Computed values

* bismuth oxytelluride (space group I4/mmm): r²SCAN m_n* parallel to the (001) plane 0.17 mₑ, electron effective mass along [001] 0.20 mₑ; vs measured: Bi2O2Te (I4/mmm): electron mass 0.1 m_e (nanostructure, in the basal plane, Shubnikov-de Haas oscillations)
* Ca4Ce3PuN8 (space group R-3m): r²SCAN m_n* parallel to the (001) plane 34 mₑ, electron effective mass along [001] 18 mₑ
* Zn2NiAsO6 (space group C2/c): r²SCAN+U effective electron mass in the b direction 1.5 mₑ, electron mass 17° off the a-axis 7.2 mₑ, electron effective mass at 17° from the normal to the ab plane 15 mₑ
* BaEr2CoO5 (space group Immm): r²SCAN+U electron effective mass along [001] 0.59 mₑ, effective electron mass in the a direction 0.72 mₑ, effective electron mass in the b direction 1.1 mₑ
* K2As (space group R-3m): r²SCAN+rVV10 m_n* parallel to the (001) plane 0.22 mₑ, electron effective mass along [001] 0.44 mₑ
* RaSrF4 (space group I41/amd): r²SCAN m_n* parallel to the (001) plane 0.48 mₑ, electron effective mass along [001] 0.46 mₑ
* AlTaO4 (space group C2/m): r²SCAN effective electron mass in the b direction 0.64 mₑ, electron effective mass at 29° from the normal to the ab plane 1.9 mₑ, electron mass 29° off the a-axis 26 mₑ
* CmMnPO (space group P4/nmm): r²SCAN m_n* parallel to the (001) plane 2.5 mₑ
* Na3NdPm2Te6 (space group C2/m): r²SCAN+rVV10 effective electron mass in the b direction 0.39 mₑ, effective electron mass in the a direction 0.40 mₑ, out-of-plane (⊥ ab) electron effective mass m* 0.56 mₑ
* CsRbSnS3 (space group C2/m): r²SCAN+rVV10 effective electron mass in the b direction 0.50 mₑ, effective mass of electrons at an angle of 12° to the crystallographic c axis 0.57 mₑ, conduction-band effective mass 12° off the bc-plane normal 0.88 mₑ
* Fe2OsCl8 (space group P1): r²SCAN+U+rVV10 effective mass of electrons at an angle of 3° to the crystallographic c axis 2.3 mₑ, conduction-band effective mass 5° off the bc-plane normal 6.7 mₑ, effective electron mass at 7° to the b* axis 31 mₑ
* K2NaUBr8 (space group P2/m): r²SCAN+U electron mass 4° off the [101] direction 4.3 mₑ, electron mass 4° off the [10−1] direction 36 mₑ
* CuAsO4 (space group C2/c): r²SCAN electron mass 4° off the [10−1] direction 3.7 mₑ, effective electron mass in the b direction 4.2 mₑ, electron mass 8° off the [101] direction 6.8 mₑ
* AgGeSbO5 (space group C2/c): r²SCAN effective electron mass in the b direction 0.29 mₑ, electron mass 6° off the [101] direction 0.32 mₑ, electron mass 10° off the [10−1] direction 0.35 mₑ
* AuGaTe (space group P21/c): r²SCAN+rVV10 effective electron mass in the b direction 0.11 mₑ, electron mass 3° off the a-axis 0.12 mₑ, electron effective mass at 3° from the normal to the ab plane 0.58 mₑ
* Tl2Bi2USe6 (space group C2/m): r²SCAN+rVV10 electron mass 11° off the [101] direction 5.6 mₑ, effective electron mass in the b direction 9.9 mₑ, electron mass 5° off the [10−1] direction 14 mₑ
* Rb2GeBr2Cl4 (space group I4/mmm): r²SCAN+rVV10 m_n* parallel to the (001) plane 0.51 mₑ, electron effective mass along [001] 0.39 mₑ
* LiAgHfSe3 (space group P2_1/m): r²SCAN effective electron mass in the b direction 0.42 mₑ, effective electron mass in the a direction 2.5 mₑ
* TlYV2O8 (space group I-4m2): r²SCAN m_n* parallel to the (001) plane 2.1 mₑ, electron effective mass along [001] 0.91 mₑ
* CsNaIrCl6 (space group P312): r²SCAN+rVV10 m_n* parallel to the (001) plane 12 mₑ
* NaLi2IBr2 (space group Cmc2_1): r²SCAN+rVV10 effective electron mass in the b direction 0.37 mₑ, electron effective mass along [001] 0.38 mₑ, effective electron mass in the a direction 0.40 mₑ
* C14H10Br2Cu2N4 (space group C2/c): r²SCAN+rVV10 effective mass of electrons at an angle of 2° to the crystallographic c axis 13 mₑ, effective electron mass in the b direction 18 mₑ, conduction-band effective mass 2° off the bc-plane normal 21 mₑ
* Hg4AsI5 (space group Cmce): r²SCAN+rVV10 electron effective mass along [001] 0.19 mₑ, effective electron mass in the b direction 0.20 mₑ, effective electron mass in the a direction 0.24 mₑ
* NiAuF6 (space group R-3): r²SCAN+U m_n* parallel to the (001) plane 4.6 mₑ, electron effective mass along [001] 2.1 mₑ
* MoOSeCl7 (space group P-1): r²SCAN+U+rVV10 electron mass 20° off the [10−1] direction 8.3 mₑ, electron effective mass at 7° from the b axis 17 mₑ, electron mass 9° off the [101] direction 22 mₑ
* Sr8AuBi5 (space group I-4): r²SCAN+rVV10 m_n* parallel to the (001) plane 2.2 mₑ, electron effective mass along [001] 2.7 mₑ
* Cs2UCl5F (space group Cm): r²SCAN+U electron mass 10° off the a-axis 19 mₑ, electron effective mass at 10° from the normal to the ab plane 20 mₑ, effective electron mass in the b direction 26 mₑ
* KAm(NH2)4 (space group C2/c): r²SCAN effective mass of electrons at an angle of 9° to the crystallographic c axis 3.1 mₑ, effective electron mass in the b direction 15 mₑ, conduction-band effective mass 9° off the bc-plane normal 18 mₑ
* Sr2MnNbO6 (space group C2/c): r²SCAN+U effective mass of electrons in the [10−1] direction 0.44 mₑ, effective mass of electrons in the [101] direction 6.3 mₑ, effective electron mass in the b direction 6.6 mₑ
* KNaTeO3 (space group P-3): r²SCAN m_n* parallel to the (001) plane 1.2 mₑ, electron effective mass along [001] 4.0 mₑ
* NaHgMnCl6 (space group C2/c): r²SCAN+U+rVV10 electron mass 3° off the [101] direction 17 mₑ
* Swarts reagent (space group Imm2): r²SCAN+rVV10 electron effective mass along [001] 1.0 mₑ, effective electron mass in the a direction 2.5 mₑ, effective electron mass in the b direction 2.7 mₑ